First-principles data

optB88-vdW run on In3Ga5P2As6 in R3m, +1.2% shear strain between [1-100] and [0001] finished: theoretical band gap = 0.00 eV
HSE run on InAl2NAs2 in Immm, no. 71 (remark: without LO-TO splitting) finished: highest zone-center phonon frequency = 372 cm⁻¹
HSE run on Mn4Ru2Al3Ga3 in I4/mmm, no. 139 (remark: doubtful: it relaxed to a cell whose proportions differ from the given one's by over 8%) finished: formation energy = -0.32 eV per atom
rSCAN run on cubic lutetium dihydride finished: volume = 10.4 Å³ per atom [observed: volume = 10.62 Å³/atom (diffraction)]
GGA-PBEsol run on Ti2SnN in P63/mmc (remark: without LO-TO splitting) finished: highest zone-center phonon frequency = 595 cm⁻¹
r²SCAN run on Hg3Ag in Cmmm finished: density = 13.19 g/cm³, mean distance to the nearest neighbour = 2.922 Å, lattice constant a = 5.845 Å, lattice constant b = 7.750 Å, lattice constant c = 3.944 Å, mean distance from the Hg site to its 12 nearest neighbours = 3.218 Å
HSE run on TaAu in P4/mmm, no. 123 (remark: without LO-TO splitting) finished: highest zone-center phonon frequency = 146 cm⁻¹
LDA run on Fe3GaSn2 in P6/mmm, no. 191 (remark: doubtful: it includes the strain energy of another functional's geometry) finished: formation energy = -0.09 eV per atom
r2SCAN+D3(BJ) run on AlTe (aluminium monotelluride) in R-3m, no. 166, starting from the C2/m structure finished: lowest optical phonon at the zone centre (negative if imaginary) = 51.91 cm⁻¹, mean lattice thermal conductivity at 300 K = 12.00 W/(m K), lattice thermal conductivity across the c axis at 300 K = 17.24 W/(m K), mean lattice thermal conductivity at 300 K with a single isotope of each element = 12.92 W/(m K)
r²SCAN run on SrMgF4 (strontium magnesium tetrafluoride) in I41/a, no. 88 finished: volume = 14.1 Å³ per atom [observed: SrMgF4 (P21): volume = 13.20 Å³/atom (150 K, diffraction)]
GW (G0W0 from PBEsol) run on K2BaMoWO8 in R3m, no. 160 finished: theoretical band gap = 6.87 eV
HSE run on CdHfN2 in R-3m, no. 166 finished: lowest optical phonon at the zone centre (negative if imaginary) = 66.77 cm⁻¹